monoclinic Ba₂BiTaO₆ | LDA | theoretical energy band gap: 2.23 eV [measured: Ba2BiTaO6 (R-3): band gap 3.2 eV (film, 40 nm, optical absorption)]
MgHg₄S₄Se in R3m | HSE06 | theoretical energy band gap: 0.78 eV
scandium gallium aluminum nitride (ScGaAl₂N₄) in P3m1, -0.5% uniaxial strain along [0001] | r2SCAN0 | theoretical energy band gap: 5.12 eV
InAl₄SbAs₄ in R3m, -1% biaxial strain in the (11-20) plane | PBEsol | theoretical energy band gap: 0.56 eV